Compound	Symmetry	System	Theory	Volume per atom [Å³/atom]	observed
Cd2HfTiO6	R3	-1.5% uniaxial strain along [0001]	PBEsol	12	-
monoclinic Pd₅Pt₂	C2/m	-2% (001) biaxial strain	SevenNet-l3i5 (machine-learned potential)	15	-
CoCuAl6	P-6m2	-	MACE-MPA-0 (machine-learned potential)	15	-
orthorhombic BiPTe	Pnma	-	r2SCAN	30	-
monoclinic H₂NiO₂	C2/m	-	rev-vdW-DF2	8	H2NiO2 (P-3m1): volume 7.80 Å³/atom (293 K, diffraction)
β1-AlCu₃	-	-1.5% (110) biaxial strain	SevenNet-0 (machine-learned potential)	12	-
rhombohedral ordered Cd₀.₈Hg₀.₂Se₀.₄Te₀.₆	R3m	-	PET-OMAD-S (machine-learned potential)	32	-
HfTiAg10	I4/mmm	+0.5% uniaxial strain along [001]	PBEsol	17	-